[PBE] GeBi2Te4, sheet, under +3% of biaxial strain in its plane (remark: doubtful): ionization potential = 4.75 eV
[PBEsol] AlB₂N₃ (space group P3m1), (11-20)-oriented surface, film thickness 5.5 Å: ionization potential = 5.31 eV
[PBEsol] BiSbTe₄ (space group C2/m), (010)-oriented surface, film thickness 4.6 Å: ionization potential = 4.00 eV
[rVV10] tetragonal lithium indium oxide, (110)-oriented surface, film thickness 6.1 Å: ionization potential = 5.65 eV
[HSE06@PBE] MgZnTe2 (space group R3m), (11-20) surface, 6.6 Å film: ionization potential = 5.94 eV
[PBEsol+D3(BJ)] LiOH (space group P4/nmm), sheet, 1 layer: ionization potential = 5.06 eV
[r2SCAN+rVV10] MgO (space group F-43m), (110) surface, 9.6 Å film: ionization potential = 5.81 eV [lab value: MgO (Fm-3m): ionisation energy 6.7 eV (MIES)]
[PBE+D3] KO₄Cl (space group Pnma), (001)-oriented surface, film thickness 7.4 Å: ionization potential = 7.40 eV
[PBEsol] ordered Zr₀.₅Ti₀.₅O₂ (space group P2₁/m), (010)-oriented surface, film thickness 3.6 Å: ionization potential = 7.76 eV
[r2SCAN+rVV10] geikielite (magnesium metatitanate), (0001)-oriented surface, film thickness 9.2 Å: ionization potential = 6.04 eV
[PBEsol] Hf4Zr2Se7S5, sheet: ionization potential = 5.78 eV
[PBEsol] Sc₂AlN₃ (space group Immm), (001)-oriented surface, film thickness 9.2 Å: ionization potential = 3.31 eV
[PBE+D3(BJ)] delafossite CuInO2 (space group R-3m), (11-20) surface, 9.9 Å film: ionization potential = 4.53 eV
[r2SCAN+rVV10] Sn3PbO4, neutral Pb vacancy in a sheet, 32-atom cell (remark: doubtful): ionization potential = 5.43 eV
[r2SCAN] c-boron phosphide, (110)-oriented surface, film thickness 19.2 Å: ionization potential = 5.66 eV
[PBEsol] ordered Hf₀.₅Zr₀.₅O₂ (space group Pc), (010)-oriented surface, film thickness 5.2 Å (remark: doubtful: the cells may differ in a second way, such as a distortion that only some of them made, so their differences needn't come from the stated change): ionization potential = 7.34 eV
[HSE06] MgHg₂S₂Se (space group P3m1), (11-20)-oriented surface, film thickness 4.2 Å: ionization potential = 6.61 eV
[LDA] InGaSeTe (space group C2), (100) surface, 4.2 Å film: ionization potential = 5.41 eV
[HSE06@PBE] InGa₂P₃ (space group Imm2), (010)-oriented surface, film thickness 11.8 Å: ionization potential = 5.71 eV
[PBEsol] Sn₃Se₃S₂O, freestanding sheet: ionization potential = 6.12 eV
[r2SCAN+rVV10] ordered ZnS₀.₅Se₀.₅ (space group R3m), (11-20)-oriented surface, film thickness 5.8 Å: ionization potential = 6.07 eV
[WC] ordered Sn₀.₅Ge₀.₅N (space group Ima2), (010)-oriented surface, film thickness 11.7 Å: ionization potential = 4.52 eV
[HSE06] GeCrTe₃, vanadium at the Cr position in a sheet, 16.7% V doping: ionization potential = 5.34 eV
[PBE] Cu₃In₂AlO₆ (space group C2/m), (100)-oriented surface, film thickness 21.4 Å: ionization potential = 5.65 eV
[LDA] lithium selenogallate (space group R3m), (11-20)-oriented surface, film thickness 6.1 Å: ionization potential = 6.03 eV
[LDA] zinc-blende cadmium telluride (space group F-43m), (110)-oriented surface, film thickness 11.4 Å: ionization potential = 5.37 eV [lab value: ionisation energy 5.8 eV ((110) face)]
[PBE] ScAlP₂ (space group P3m1), (11-20)-oriented surface, film thickness 8.0 Å: ionization potential = 5.16 eV
[r2SCAN] W₂MoS₆, neutral Va_S (next to 2 Mo and 1 W) in a sheet, 27-atom host supercell: ionization potential = 5.79 eV
[WC] yttrium(III) oxide (space group R-3c), (0001)-oriented surface, film thickness 7.5 Å: ionization potential = 4.14 eV
[PBEsol] zinc-blende cadmium(II) oxide, (110)-oriented surface, film thickness 7.2 Å: ionization potential = 5.77 eV
[rSCAN] rubidium bromide, slab model of the (001) surface, ~10 Å thick: ionization potential = 6.17 eV
[HSE06@PBE] Al₃P₂As (space group P3m1), (11-20)-oriented surface, film thickness 3.9 Å: ionization potential = 6.36 eV